We ran GGA-PBEsol on CsNaAc2O4 (P3m1) and found that its formation enthalpy is -2.5 eV per atom. When NaNbWO6 (R3) is calculated with r²SCAN, the formation enthalpy is -2.5 eV per atom. When SrGa4As4 (P-3m1, trigonal) is calculated with r²SCAN, the formation enthalpy is -0.6 eV per atom. When BaPdAl (P4/nmm, tetragonal) is calculated with GGA-PBEsol, the formation enthalpy is -0.6 eV per atom. When MgSeS (P213) is calculated with r²SCAN+rVV10, the formation enthalpy is -1.1 eV per atom. When tin niobate (R3, rhombohedral) is calculated with r²SCAN, the formation enthalpy is -2.6 eV per atom. We ran r²SCAN+rVV10 on YSeS (P4/nmm) and found that its formation enthalpy is -1.9 eV per atom. When Y2Ag (I4/mcm, tetragonal) is calculated with r²SCAN+rVV10, the formation enthalpy is -0.2 eV per atom. When Ba2N3 (P-1, triclinic) is calculated with DFT-LDA, the formation enthalpy is -0.8 eV per atom. We ran r²SCAN on HfPd (Cmcm) and found that its formation enthalpy is -0.7 eV per atom. Measurements on it find a formation enthalpy of -134.8 kJ/mol (high-temperature mixing calorimetry at 1400 K). When BiO(HCO2) (P2_1/m, monoclinic) is calculated with r²SCAN, the formation enthalpy is -1.1 eV per atom. When Rb3Cd2Cl7 (I4/mmm, tetragonal) is calculated with r²SCAN+rVV10, the formation enthalpy is -1.9 eV per atom. When RbSbCl2F2 (P2_1/m, monoclinic) is calculated with r²SCAN, the formation enthalpy is -2.1 eV per atom. When palladinite (palladous oxide) is calculated with r²SCAN, the formation enthalpy is -0.6 eV per atom. Measurements on it find a formation enthalpy of -115.5 kJ/mol (tetragonal, 298 K). When Ni3Sn-type Mg0.75Cd0.25 is calculated with r²SCAN, the formation enthalpy is -0.1 eV per atom. In the lab, it shows a formation enthalpy of -22.6 kJ/mol for CdMg3 (298 K). We ran r²SCAN on MgTiPd2 (Fm-3m, cubic) and found that its formation enthalpy is -0.6 eV per atom.